1. RbCrSe2 [R-3m]: OFR2 (remark: doubtful) hole mass (harmonic mean over directions) 0.979 m_e
2. orthorhombic Ta3Ti2W3 [Immm, No. 71], +1.6% [001] uniaxial strain, lateral dimensions fixed: DFT-r2SCAN calculated band gap 0.00 eV
3. monoclinic TaNb2BiO10 [Cm, No. 8], under 8 GPa pressure: DFT-PBEsol (remark: doubtful) mean electron effective mass 1.67 electron masses
4. Zr3CuAs [Cmcm]: PET-MAD-S 1.6 (machine-learned potential) bulk modulus 105 GPa
5. fcc Ar [Fm-3m], at 4.5 GPa: HSE06+BSE binding energy of the lowest direct exciton 1.509 eV, energy of the lowest bright exciton 9.420 eV, refractive index at 589 nm with excitons 1.566 [measured: Ar (solid, Fm-3m): exciton binding energy 2.36 eV (depends on the exciton model applied); Ar (solid, Fm-3m) at ambient pressure: refractive index 1.29 (at 488 nm, 60 K)]
6. tetragonal La2CoO4 [I4/mmm, No. 139]: DFT-HSE06 (remark: doubtful: it includes the strain energy of another functional's geometry) formation energy -2.92 eV per atom
7. trigonal InAl5P2As4 [P3m1, No. 156]: DD-PBE0 onset of strong absorption (10 per μm) 3.112 eV, reflectance at 589 nm 27.74 %, refractive index at 589 nm 3.225, extinction coefficient at 589 nm 0.045, refractive index at 193 nm 1.667, extinction coefficient at 193 nm 2.879
8. C10H6Ga2F4N4 [C2/m], +1.5% uniaxial strain along [001]: r²SCAN+D3(BJ) mean electron effective mass 3.09 electron masses
9. orthorhombic AgC2N3 (silver dicyanamide) [Cmcm, No. 63]: TASK calculated smallest direct gap 4.311 eV
10. Pb3MgS4 [Cmmm]: DFT-r2SCAN onset of strong absorption (10 per μm) 2.174 eV, reflectance at 589 nm 37.09 %, refractive index at 589 nm 4.074, refractive index at 193 nm 1.063, extinction coefficient at 193 nm 1.716
11. triclinic C4H4O2 [P-1, No. 2], under 2 GPa pressure: HSE06+D3 volume 9.0 Å³ per atom [measured: C4H4O2 (P-1) at ambient pressure: volume 10.77 Å³/atom (226 K, diffraction)]
12. orthorhombic RuIrO4 [Cmmm, No. 65], uniaxial strain ε = +2% along [010]: DFT-r2SCAN density of states within about 0.2 eV of the Fermi level 0.450 states/eV per atom, uniaxial stress, positive in tension 8.371 GPa
13. tetragonal BaHfSe3 [I4/mcm, No. 140]: PET-MAD-S 1.6 (machine-learned potential) (remark: without LO-TO splitting) highest zone-center phonon frequency 261 cm⁻¹
14. tetragonal ZrV2N [P4/nmm, No. 129]: vdW-DF-cx formation energy -1.09 eV per atom
15. tetragonal MgAu2F8 [I422, No. 97]: DFT (LDA) calculated smallest direct gap 1.616 eV
16. 1T-HfS2 [P-3m1], +1% uniaxial strain along [0001]: r²SCAN+D3(BJ) mean electron effective mass 0.61 electron masses
17. trigonal Sr3ZrTi2O9 [P-3m1, No. 164]: rigid-ion Morse (force field) shear modulus (Hill average) 92.40 GPa, Young's modulus (Hill average) 234.7 GPa, elastic constant C11 297.7 GPa, elastic constant C12 110.1 GPa, elastic constant C13 102.4 GPa, elastic constant C33 307.3 GPa
18. monoclinic Zr2Au4Cd3 [C2/m, No. 12]: vdW-DF3-opt1 (remark: doubtful: it includes the strain energy of another functional's geometry) formation energy -0.38 eV per atom
19. tetragonal In3Ga2P5 [I-4m2, No. 119]: MACE-MPA-0 (machine-learned potential) (remark: without LO-TO splitting) highest zone-center phonon frequency 341 cm⁻¹
20. monoclinic In2Zr2Se3S3 [Pm, No. 6], (001) biaxial strain, ε = +2%: DFT-PBEsol volume 24.0 Å³ per atom
21. rhombohedral AgCuBr6 [R-3, No. 148]: DFT-r2SCAN formation energy -0.26 eV per atom
22. orthorhombic LiCdCl3 [Cmc2_1, No. 36]: vdW-DF-C09 hole mass (harmonic mean over directions) 1.259 m_e
23. In3NAs2 [P3m1], at 2 GPa: DFT (LDA) density of states within about 0.4 eV of the Fermi level 0.123 states/eV per atom
24. tetragonal SrMnSb [P4/nmm, No. 129], under 4.5 GPa pressure: PBEsol+SOC net magnetic moment 1.24 μB per atom